Calculated properties

monoclinic Ga2AlP2N (space group Cm, monoclinic) by PBEsol -> lowest optical phonon at the zone centre (negative if imaginary) 109.6 cm⁻¹, mean lattice thermal conductivity at 300 K 25.61 W/(m K), mean lattice thermal conductivity at 300 K with a single isotope of each element 26.10 W/(m K)
CuAu-ordered Ga0.5Al0.5As (space group P-4m2, tetragonal), uniaxial [001] strain of -2.4% by SevenNet-l3i5 (machine-learned potential) -> energy relative to the unstrained cell 2.191 meV/atom, uniaxial stress, positive in tension -1.189 GPa
ZnTe (space group F-43m) by optB86b-vdW -> hole mass (harmonic mean over directions) 0.176 m_e; vs expt.: hole mass 0.65 m_e (zincblende, 300 K)
trigonal magnesium antimonide (space group P-3m1, trigonal), uniaxial [11-20] strain of -1% by PBEsol -> lattice constant a 4.561 Å, lattice constant c 7.193 Å, density 4.086 g/cm³, mean distance to the nearest neighbour 2.868 Å, shortest distance from Mg to its first shell of neighbours 2.820 Å, longest distance from Mg to its first shell of neighbours 3.244 Å; vs expt.: unstrained Mg3Sb2 (hexagonal, P-3m1): density 4 g/cm³; unstrained Mg3Sb2 (trigonal, CaAl2Si2-type, P-3m1): a = 4.562, c = 7.229 Å (299.45 K, synchrotron powder XRD)
CsK3H4 (space group Pm-3m) by r2SCAN+D3(BJ) -> hole mass (harmonic mean over directions) 0.880 m_e, energy of mixing from KH and CsH in the Fm-3m structure 40.42 meV/atom
hexagonal AlC2 (space group P6/mmm, hexagonal), keeping the AlB2 lattice by PBEsol -> resistivity times mean free path, ρλ (in the basal plane) 3.106 10⁻¹⁶ Ω m², resistivity times mean free path, ρλ (along c) 7.121 10⁻¹⁶ Ω m²
cubic ScCuSn (space group F-43m, cubic) by r2SCAN -> formation energy -0.61 eV per atom
tetragonal ordered Cd0.5Zn0.5S (space group P-4m2, tetragonal), +2.4% (001) biaxial strain by PBEsol -> lowest optical phonon at the zone centre (negative if imaginary) 70.01 cm⁻¹
fluorite-type niobium dihydride, uniaxial [001] strain of -1.2% by r2SCAN -> volume 7.8 Å³ per atom; vs expt.: unstrained NbH2 (Fm-3m): volume 7.92 Å³/atom (diffraction)
cubic ordered Sr0.75Ca0.25S (space group Pm-3m, cubic) by PET-MAD-S 1.6 (machine-learned potential) -> bulk modulus 55 GPa
hcp Re (space group P63/mmc), -3% biaxial strain in the (10-10) plane by EAM (force field) -> lowest optical phonon at the zone centre (negative if imaginary) 127.1 cm⁻¹
tetragonal Al3P2Sb (space group I-4m2, tetragonal), +0.8% (001) biaxial strain by HSE06@PBE -> calculated band gap 1.65 eV